We ran LDA on the titanium silver telluride TiAg3Te4 [P-43m] (remark: doubtful: it includes the strain energy of another functional's geometry) and found that its energy of formation is -0.2 eV/atom.

When Ga7AlS8 [P3m1] is calculated with r2SCAN+D3(BJ), the lowest optical phonon at the zone centre (negative if imaginary) is 15.44 cm⁻¹.

When As1 Mg2 Sb3 [C2] is calculated with GLLB-SC, the theoretical band gap is 1.4 eV.

When the lead iron niobium oxide Pb3FeNb2O9 [P-3m1] is calculated with vdW-DF, the density of states within about 0.4 eV of the Fermi level is 0.194 states/eV per atom, the spin polarisation near the Fermi level is -91.62 % and the largest spin moment on one atom is 3.715 μB.

When intermetallic CdLaYAl [F-43m] (keeping the MgLaYAl lattice) is calculated with r2SCAN, the mean distance to the nearest neighbour is 3.277 Å and the mean distance from the Cd site to its 8 nearest neighbours is 3.277 Å.

When B2 Ba2 Ca1 S2 Se4 [P-1] is calculated with HSE06, the energy of formation is -1.4 eV/atom.

We ran HSE06 on η-Mn3N2 [I4/mmm] (uniaxial [001] strain of -0.8%) and found that its density of states within about 0.4 eV of the Fermi level is 0.153 states/eV per atom, its largest spin moment on one atom is 3.914 μB, its energy relative to the unstrained cell is 0.774 meV/atom and its uniaxial stress, positive in tension is -2.730 GPa. In experiments on unstrained Mn3N2 (I4/mmm), the ordered moment is 3.4 μB (for Mn, 11 K, neutron powder diffraction).

We ran PBEsol on C4 Si2 Ti1 W1 [P3m1] and found that its volume is 11 Å³/atom.

When Al7 As4 P1 Sb2 [R3m] is calculated with HSE06, the theoretical smallest direct gap is 1.500 eV.

When CuPdAg4 [C2/m] is calculated with r2SCAN, the density of states within about 0.2 eV of the Fermi level is 0.285 states/eV per atom.

When La1 Na1 S1 Se2 Sr1 [Cmcm] is calculated with r2SCAN (remark: without LO-TO splitting), the top optical phonon is 296 cm-1.

When the strontium silver silicide SrAgSi [P63/mmc] is calculated with optB86b-vdW, the density of states within about 0.2 eV of the Fermi level is 0.904 states/eV per atom.

When In2Te5(I) [Cc] is calculated with PET-OMat-S+D3(BJ) (machine-learned potential), the bulk modulus is 20 GPa.

We ran LDA on Ga4 S3 Se1 [Cm] and found that its energy of formation is -0.7 eV/atom.

When Hf1 O8 Si2 Sn1 [I-4m2] is calculated with PBEsol, the hole mass (harmonic mean over directions) is 2.307 m_e, the shear modulus (Hill average) is 98.29 GPa, the Young's modulus (Hill average) is 255.7 GPa, the elastic constant C11 is 391.4 GPa and the elastic constant C12 is 60.77 GPa.

We ran HSE06 on Ag2AsS3 [Imm2] (remark: doubtful: it relaxed to a cell whose proportions differ from the given one's by over 8%) and found that its bulk modulus is 49 GPa.

When 2H-WS2 is calculated with GFN1-xTB (tight binding) (remark: doubtful: it relaxed to a cell whose proportions differ from the given one's by over 8%), the volume is 17 Å³/atom. Experiment gives it a volume of 17.68 Å³/atom (diffraction).

We ran evGW0@r2SCAN on the barium strontium lead selenide Ba2SrPbSe4 [P2/m] and found that its theoretical band gap is 3.2 eV.

When intermetallic Pt3Zn [P-6m2] is calculated with PBEsol, the density of states within about 0.2 eV of the Fermi level is 0.829 states/eV per atom, the mean Fermi velocity is 4.752 10⁵ m/s, the Drude plasma energy (mean over directions) is 6.868 eV, the Drude plasma energy (in the basal plane) is 7.375 eV, the Drude plasma energy (along c) is 5.720 eV and the resistivity times mean free path, ρλ (mean over directions) is 6.584 10⁻¹⁶ Ω m².

We ran r2SCAN on 2H-SiC [P63mc] (+1% uniaxial strain along [11-20]) and found that its theoretical smallest direct gap is 4.372 eV. When unstrained SiC (cubic, F-43m) is measured, the smallest direct gap is 6.0 eV (300 K).

When the iridium tin telluride IrSnTe4 [C2/m] (uniaxial [001] strain of +4.5%) is calculated with r2SCAN, the longest distance from Sn to its first shell of neighbours is 3.024 Å and the mean transverse strain is -1.436 %.

We ran BEEF-vdW on CuAu7Ag2 [C2] and found that its energy of formation is 0.0 eV/atom.

We ran MACE-MPA-0 (machine-learned potential) on the tantalum cobalt sulfide TaCo3S4 [P-43m] (remark: not the ground state) and found that its volume is 18 Å³/atom.

When Hg1 Se4 Te1 Zn4 [Imm2] is calculated with PBEsol, the energy of formation is -0.5 eV/atom.